Computed values

WC predicts that ScNbSe4 (space group #13) has a density of states N(E) averaged over approximately EF ± 0.4 eV of 0.347 states/eV per atom.
PET-OMAD-S (machine-learned potential) gives Zr3NiO (space group #63) ((010) plane strained biaxially by +0.75%) an atomic volume of 15.7 Å³/atom.
DFT-HSE06 gives body-centered cubic Ta ([001] axis strained uniaxially by +1%) a calculated E_gap of 0.00 eV. Experimentally, unstrained Ta (Im-3m) has a band gap of 0 eV (a metal, no gap).
GFN1-xTB (tight binding) gives GaAlPAs (space group #160) an atomic volume of 22.2 Å³/atom.
DFT-PBEsol gives ScAl2 (space group #191) a phonon-limited basal-plane resistivity at room temperature of 16.85 μΩ cm, a ρph(300 K) along c of 8.845 μΩ cm, an electron-phonon coupling constant λ of 0.208 and a 300 K electron mean free path of 13.11 nm.
DFT-PBEsol gives Ge5Si2C (space group #156) ([11-20] axis strained uniaxially by +1.5%) (remark: without LO-TO splitting) a highest Γ-point phonon frequency of 729 cm⁻¹.
rev-vdW-DF2 predicts that HfSnSSe3 (space group #156) has a compression modulus of 32 GPa.
DFT-r2SCAN gives Mg6ZnO7 (space group #166) a lattice parameter a of 2.975 Å, a c-axis lattice parameter of 50.99 Å, a crystal density of 4.118 g/cm³, an average nearest-neighbour interatomic distance of 2.099 Å, a shortest O nearest-neighbour distance of 2.086 Å and a longest O–neighbour distance in the first coordination sphere of 2.134 Å.